Calculated properties

Within r2SCAN, the (110) surface of Mo in Im-3m is found to have a surface energy of 3.0 J/m². Measurements on Mo (Im-3m) find a mean surface energy of 1.96 J/m² (solid-vapor, at the melting point).
NdPbSb2 in Pmmn was studied in r2SCAN+rVV10, where its density equals 8.00 g/cm³, its energy above competing phases equals 29 meV/atom and its states at Fermi level equals 0.25 per eV per atom.
LuThPd₂ intermetallic in Pmc2₁, No. 26 was studied in r2SCAN, where its net magnetic moment equals 0.0 μB per atom.
Within r2SCAN+U, Fe₃Ti₅O₁₂ (iron titanium oxide) in P1, No. 1 is found to have a density of 4.67 g/cm³.
Within DD-r2SCANH with spin-orbit coupling, Na3As in P63/mmc is found to have a theoretical band gap of 1.1 eV.
TaMnPt₂Sn₂ intermetallic in I4̄2d, No. 122 was studied in PBE, where its volume equals 21 Å³ per atom.
Within r2SCAN+U, KNaV₂O₆ (potassium sodium vanadium oxide) in C2, No. 5 is found to have a volume of 16 Å³ per atom. Measurements on KNaV2O6 (C2/c) find a volume of 15.07 Å³/atom (296 K, diffraction).
Within r2SCAN+rVV10, Be2 H1 O4 V1 in P3̄m1, No. 164 is found to have a largest atomic moment of 1.33 μB and a magnetisation of 0.00 T.
Zr2SnN4 in Fd-3m was studied in r2SCAN, where its formation energy equals -1.1 eV per atom.
RbCu₃O₂ (rubidium copper oxide) in C2/c, No. 15 was studied in PBEsol, where its volume equals 20 Å³ per atom.
Within PBE, Cs2Pd3S4 in Fmmm is found to have a formation energy of -0.8 eV per atom.
Ba3 N2 O1 Zn1 in P4/mmm, No. 123 was studied in r2SCAN, where its electronic permittivity by r2SCAN equals 5.85.